Benchmark for Ce3Pd3Bi4 (I-43d)

Lattice constant a. Experiment gives 10.058 Å (cubic Y3Sb4Au3 type, XRD) and 10.052 Å (X-ray diffraction). Calculations give 10.14 Å with revPBE, 10.11 Å with r2SCAN, 10.16 Å with rVV10, 9.914 Å with revTPSS, 9.978 Å with vdW-DF3-opt2, 9.859 Å with revPBE+D3, 10.17 Å with BEEF-vdW, 10.07 Å with PBE, 10.03 Å with r2SCAN+D3, 9.976 Å with optB86b-vdW, 10.06 Å with optB88-vdW, 9.895 Å with PBEsol, 9.813 Å with LDA and 10.06 Å with r2SCAN+D4.